DFT results

Formula & Space group & Case & Functional & Remark & Result & measured \\
\hline
ordered Zr0.5Ti0.5V5 & C2/m & - & r2SCAN+SOC & - & volume per atom 14.4 A^3/atom & - \\
bismuth indate & R3c & - & BEEF-vdW & - & ΔE_f -1.43 eV/atom & - \\
At1 La3 O4 & P4/mmm & - & SG4 & - & calculated minimum direct band gap 2.851 eV & - \\
Ag1 F6 Ga1 Sn1 & P3 & -3% equibiaxial strain in (0001) & DFT (r2SCAN) & - & static dielectric constant κ 29.7 & - \\
H6 Lu1 Rh1 & R-3m & - & PBEsol+SOC & - & electron effective mass 0.50 m_0 & - \\
CsNaBr2 & R-3m & at 3 GPa & DFT (r2SCAN) & - & volume per atom 31.4 A^3/atom & - \\
Ag2 Ge1 Mg1 S1 Se3 & Cm & - & MACE-MPA-0 (machine-learned potential) & without LO-TO splitting & highest-frequency Γ mode without LO–TO splitting 311 1/cm & - \\
Ca1 Ni1 P2 Pd1 & I-4m2 & uniaxial strain ε = +3.6% along [001] & DFT (r2SCAN) & - & lattice parameter along the a axis 3.979 angstrom; c-axis lattice parameter 9.874 angstrom; density 5.675 g cm⁻³; mean distance to the closest neighbouring atom 2.474 angstrom; shortest P nearest-neighbour distance 2.274 angstrom; maximum distance from P to its first-shell neighbors 2.394 angstrom & - \\
Mg5 Se8 Sn3 & R-3m & - & DFT (r2SCAN) & - & calculated bandgap 0.78 eV & - \\
zinc-blende CdTe & F-43m & +3% uniaxial strain along [110] & hybrid DFT (HSE06) & - & calculated minimum direct band gap 1.410 eV & unstrained CdTe (zincblende, F-43m): band gap 1.4 eV \\
rubidium iodate & R3m & - & GW (G0W0 from PBE) & - & calculated minimum direct band gap 4.654 eV & band gap 4.0 eV (powder) \\
Al1 C2 Ta3 & P63/mmc & uniaxial strain ε = +1% along [1-100] & DFT (r2SCAN) & - & average transverse strain -0.234 % & - \\